First-principles data

GeHfO<sub>2</sub>S (space group #123) | r2SCAN | calculated smallest valence-to-conduction band gap at the same k-point: 1.256 eV
B2 LuAu | PBE | volume: 22.1 Å³/atom [experimental value: volume 21.35 Å³/atom (diffraction)]